Fe3CoNi (space group Cmcm)
functional: EAM (force field)
remark: doubtful: it relaxed to a cell whose proportions differ from the given one's by over 8%
K_0: 163 GPa

CaIrO3-type MgGeO3, -1% (100) biaxial strain
functional: HSE
calculated energy band gap: 4.86 eV
expt.: unstrained MgGeO3 (Pbca): optical gap = 5.68 eV (polycrystal, 295 K, diffuse reflectance)